Q: What does HSE06 give for SiO2 in R-3?
A: The theoretical smallest direct gap is 7.77 eV.
Experiment gives SiO2 (P42/mnm) an optical gap of 8.75 eV (single crystal, 290 K, optical absorption threshold).